First-principles data

At the DFT (PBEsol) level, 2H-SiC (space group P6_3mc) (started as wurtzite) shows an atomic volume of 10.5 Å3/atom. In experiments on it, the volume is 10.34 Å³/atom (diffraction).

At the DFT (PBEsol) level, Sn2PO4Cl (space group Ama2) (+0.8% biaxial strain in the (001) plane) (remark: doubtful) shows an electron effective mass of 0.57 m0.

According to PBE+D3(BJ), ZnSiN2 (space group P-6m2) has a N(EF) of 0.267 states/eV per atom and a Fermi-surface average of vF of 5.273 10⁵ m/s.

According to DFT-LDA, a sheet of SnPt2Te6 has an ionization potential of 4.93 eV.

At the DFT (PBEsol) level, In2Al2GaN5 (space group C2) shows an electron effective mass of 0.17 m0.

At the HSE06 hybrid DFT level, wurtzite GaAs (space group P6_3mc) shows a theoretical band gap of 1.41 eV. As measured, GaAs (phase not stated) has a band gap of 1.43 eV (near room temperature).

According to DFT (PBEsol), Sr2TiSnO6 (space group Pmm2) (at 7.5 GPa) has an atomic volume of 12.1 Å3/atom.

According to PET-MAD-S 1.6 (machine-learned potential), KSn2AsBr2 (space group P-6m2) has an atomic volume of 31.0 Å3/atom.

At the rev-vdW-DF2 level, TaReTe4 (space group P-6m2) shows a mass density of 9.311 g/cm3, a mean nearest-neighbour distance of 2.753 Å, a length of lattice vector a of 3.656 Å, a lattice parameter c of 13.52 Å and an average Ta-site bond length (6 nearest neighbors) of 2.797 Å.

According to DFT (PBEsol), LaYH2O4 (space group Pm) has a harmonic average of the effective mass of holes over crystal directions of 2.205 m0.

At the r2SCAN meta-GGA level, PbCdSSe (space group P3m1) (+1% uniaxial strain along [11-20], other dimensions held) shows a mean nearest-neighbour distance of 2.857 Å, a minimum distance from S to its nearest neighbors of 2.750 Å and a longest S–neighbour distance in the first coordination sphere of 3.077 Å.

According to TPSS, gupeiite (Fe3Si) (on the lattice of Fe3Al) has a DOS within ~0.2 eV of EF of 0.779 states/eV per atom, a Fermi-surface average of vF of 2.887 10⁵ m/s, a spin polarization around the Fermi energy of -19.58 % and a largest on-site spin moment of 2.549 μB. Experimentally, unstrained Fe3Si (Cu2MnAl type, Fm-3m) has an ordered moment of 2.15 μB (for Fe, Fe II site).